## ordered In0.5Ga0.5Se (space group R3m, rhombohedral), two-dimensional (2D) nanosheet, 1 layer
r2SCAN results
calculated bandgap: 2.0 eV

## GaNbO4 (space group C2/m), (110) surface, 10.8 Å film
HSE06@PBE results
calculated bandgap: 5.4 eV

## H4MgCdO4 (space group C2/m)
r2SCAN+D3(BJ) results
calculated bandgap: 3.0 eV

## (001) ordered Ge0.5Si0.5O2 surface (space group P-421m, tetragonal), 16.7 Å film
PBEsol results
calculated bandgap: 0.9 eV

## (001) FeSi-type AuBe surface, 9.3 Å film
AM05 results
calculated bandgap: 0.0 eV
experiment: bulk AuBe (P213): band gap 0 eV (a metal, no gap)

## Ba1 Ca1 Hf2 O6 (space group I-42m, tetragonal)
r2SCAN results
calculated bandgap: 4.8 eV

## Ag4 Al1 Ga3 O8 (space group R-3m, rhombohedral)
HSEsol results
calculated bandgap: 2.2 eV

## Cs4Hg2Te3S (space group Pm)
PBEsol results
calculated bandgap: 1.7 eV